Simulation summary

## rock-salt LiBr
HSE06@PBE results
calculated Eg (direct): 6.017 eV
lab value: optical gap 7.2 eV (lowest absorption peak)

## xenotime-type LuPO4, P = 10 GPa
PBE+D3 results
calculated Eg (direct): 6.380 eV
lab value: LuPO4 (I41/amd) at ambient pressure: band gap 8.27 eV (approximate)